First-principles data

| compound | symmetry | system | theory | result | measured |
|---|---|---|---|---|---|
| YZrFe4 | F-43m | - | DFT (r2SCAN) | E_form -0.08 eV per atom | - |
| In4PbBi3 | I4/mcm | (001) surface | r2SCAN+rVV10 | surface energy γ 0.53 J m⁻² | - |
| Sc₄Bi₃Se | Cmmm, No. 65 | compare: mixture | RPBE against the same mixture relaxed again | RPBE energy relative to the mixture of competing phases 35 meV/atom | - |
| Hf₃Al₃C | Fd3̄m, No. 227 | (211) surface plane | DFT (r2SCAN) | surface energy γ 1.94 J m⁻² | - |
| BiSc₂O₂ | I4/mmm, No. 139 | - | anisotropic Eliashberg theory in PBEsol | critical temperature within the anisotropic Migdal–Eliashberg formalism 0.7 K | - |
| SrGa₂Te₄ | Cccm, No. 66 | - | DFT (r2SCAN) | mean atomic volume 33.8 Å3/atom | volume = 32.54 Å³/atom (diffraction) |
| Fe₂Co₅ | C2/m, No. 12 | - | DFT (r2SCAN) | net spin moment 2.18 μ_B/atom | - |
| HfW₇ | P4/mmm, No. 123 | (112) surface plane | DFT (r2SCAN) | vacuum work function 4.74 eV | - |